[DFT-r2SCAN] bismuth protactinium oxide BiPaO4 (space group P4/mmm): volumetric mass density = 10.21 g/cm³, E_hull (compound itself excluded from the hull) = 19 meV per atom, cohesive energy of the solid = 6.16 eV/atom
[DFT-r2SCAN] nickel aluminum silicide Ni2AlSi3 (space group C2221): solar absorptance of a flat surface = 48 %, −ε′/ε″ (532 nm) = 0.00, reflectivity at 532 nm = 48 %, T_vis (daylight, 10 nm thick film) = 24 %, reflectivity difference ΔR between polarisations at λ = 532 nm = 1 points
[r2SCAN+rVV10] Cs2PbSnBr6 (space group Fm-3m): mh* along the heaviest direction = 0.12 m0, splitting between the top two valence bands at the VBM = 2.49 eV, smallest vertical gap to the next band up among states near the conduction band edge = 0.00 eV, closest approach in energy of the top valence band to the next lower band around the VBM = 2.39 eV
[r2SCAN+rVV10] sodium iridium carbide Na2IrC (space group P-3m1): magnetic moment per atom = 0.00 Bohr magnetons per atom
[DFT-HSE06] anti-K2NiF4-type Bi2Ca4O: calculated smallest valence-to-conduction band separation at the same k-point = 1.74 eV
[PBEsol, fully quasi-harmonic] LiPrHoAl intermetallic (space group F-43m): PBEsol orientation-averaged coefficient of linear thermal expansion α at room temperature in the full quasiharmonic approximation = 11.9 ppm/K
[DFT-r2SCAN] KHCl2 (space group Pnnm): magnetic moment per atom = 0.00 Bohr magnetons per atom
[DFT-r2SCAN] Sn3Te2I2 (space group R-3m): volumetric mass density = 5.56 g/cm³, E_hull (compound itself excluded from the hull) = 11 meV per atom, cohesive energy of the solid = 2.77 eV/atom
[G₀W₀@r2SCAN (with r2SCAN's spin-orbit coupling added)] Cs2RbKI4 (space group P4/mmm): calculated G0W0+SOC direct band gap = 5.87 eV, calculated G0W0+SOC direct–fundamental gap difference = 0.00 eV
[DFT-r2SCAN] neodymium titanium oxide Nd2Ti3O9 (space group Pnma) (remark: without LO-TO splitting): highest optical phonon frequency at Γ = 855 cm^-1
[DFT (LDA)] vanadium beryllium carbide V2BeC2 (space group P63/mmc): magnetic moment per atom = 0.00 Bohr magnetons per atom
[r2SCAN, from the Fermi surface] uranium scandium carbide USc2C3 (space group Immm): ⟨ħω_p⟩ = 0.69 eV
[DFT-r2SCAN] hexagonal zinc sulphide: mean atomic volume = 19.6 Å³ per atom [experiment: volume = 19.81 Å³/atom (diffraction)]
[DFT-HSE06] beta-Zn2P2O7 (space group C2/m): magnetic moment per atom = 0.00 Bohr magnetons per atom
[an independent-particle absorption spectrum (r2SCAN, shifted to HSE06's gap)] CuPt-ordered InGaP2 (space group R3m): IPA optical dielectric constant = 9.09, long-wavelength birefringence in the independent-particle approximation = 0.017, static refractive index in the independent-particle approximation = 3.02, difference in optical absorption threshold between polarizations = 0.18 eV, calculated offset of the absorption edge above Eg = 0.17 eV
[DFT-r2SCAN] half-Heusler NiMgSb: minimum plasma frequency over all directions = 5.92 eV, intraband plasma frequency maximised over crystal directions = 5.92 eV, root mean square Fermi velocity = 7.22 10⁵ m/s, resistivity–mean free path product = 10.4 10⁻¹⁶ Ω m², ρλ along the best axis = 10.4 10⁻¹⁶ Ω m², (ρλ)_max (worst axis) = 10.4 10⁻¹⁶ Ω m²
[DFT-HSE06] ZnGeF6 (space group R-3): calculated Eg = 7.27 eV
[DFT-HSE06] vacancy-ordered double perovskite thallium zirconium chloride (space group Fm-3m): calculated smallest valence-to-conduction band separation at the same k-point = 4.75 eV
[DFT-PBEsol] strontium silver silicide SrAg2Si2 (space group I4/mmm): logarithmically averaged phonon energy ħω_log = 18.6 meV, twice the first moment of the Eliashberg function α²F(ω) = 142 meV²
[DFT-r2SCAN] BiF3 (space group P63/mmc): electron density-of-states effective mass = 8.95 m0, effective electron mass mn* in the direction of lowest mass = 1.82 m0, m*e along the heaviest axis = 3.41 m0, interband spacing to the next-higher band at the electron band edge = 0.20 eV, DOS effective mass md* for holes = 18.66 m0, effective hole mass mh* along the direction of smallest mass = 0.62 m0
[DFT-r2SCAN] technetium beryllium boride Tc2BeB (space group Amm2): volumetric mass density = 8.80 g/cm³, E_hull (compound itself excluded from the hull) = 96 meV per atom, cohesive energy of the solid = 5.98 eV/atom, N(EF) = 0.53 per eV per atom
[DFT-r2SCAN] RhPdBe2 intermetallic (space group P4/mmm): mean atomic volume = 10.8 Å³ per atom
[DFT-HSE06] rubidium lanthanum oxide RbLaO2 (space group R-3m): calculated Eg = 4.85 eV
[DFT-r2SCAN] Na2BeTiO4 (space group I-4): volumetric mass density = 2.94 g/cm³, E_hull (compound itself excluded from the hull) = 64 meV per atom, cohesive energy of the solid = 5.43 eV/atom
[DFT-HSE06] cesium lithium telluride CsLiTe (space group P-6m2): magnetic moment per atom = 0.00 Bohr magnetons per atom
[DFT-r2SCAN] strontium iridium arsenide SrIr2As2 (space group P3221): volumetric mass density = 9.97 g/cm³, E_hull (compound itself excluded from the hull) = -18 meV per atom, cohesive energy of the solid = 5.08 eV/atom
[DFT-HSE06] tin niobium chloride SnNbCl7 (space group Cm): calculated smallest valence-to-conduction band separation at the same k-point = 2.56 eV
[r2SCAN with spin-orbit coupling] CaBi2Br2 (space group P-3m1): valence-band-edge spin splitting calculated with r²SCAN = 0.000 meV, Rashba spin-orbit coupling strength at the top of the valence band in r2SCAN = 0.00 eV Å, spin splitting at the bottom of the conduction band with the r2SCAN meta-GGA = 0.000 meV, r2SCAN Rashba coefficient αR at the CBM = 0.00 eV Å, ΔE_valley (VBM, r2SCAN) = 0.000 meV
[DFT-r2SCAN] In2TiO5 (indium titanate) (space group Imm2): ε_inf = 4.14, lowest optic-mode frequency ω_opt,min = 105 cm^-1, ω_max(Γ) with LO–TO splitting = 846 cm^-1, total width Δω of the hyperbolic spectral ranges = 524 cm^-1
[DFT-r2SCAN] barium iridium boride Ba3Ir2B2 (space group I4/mcm): root mean square Fermi velocity = 3.01 10⁵ m/s
[DFT-HSE06] As2SeS2 (space group P21): calculated smallest valence-to-conduction band separation at the same k-point = 2.28 eV
[DFT-r2SCAN] Cu (copper) (space group Fm-3m): ħω_p (r²SCAN) = 9.26 eV, r2SCAN square-wire resistivity ρ (w = 8 nm, T = 300 K) = 10.7 μΩ-cm, phonon contribution to the resistivity at 77 K (Ziman formula, r2SCAN meta-GGA) = 0.24 μΩ-cm, phonon-limited (1/ρ)(dρ/dT) at room temperature from r2SCAN = 0.366 % per K, Drude mean free time of electrons at room temperature from the r2SCAN functional = 33.7 fs, maximum-to-minimum directional resistivity ratio from the r²SCAN functional = 1 [experiment: plasma energy = 8.4 eV (300 K, infrared Drude fit)]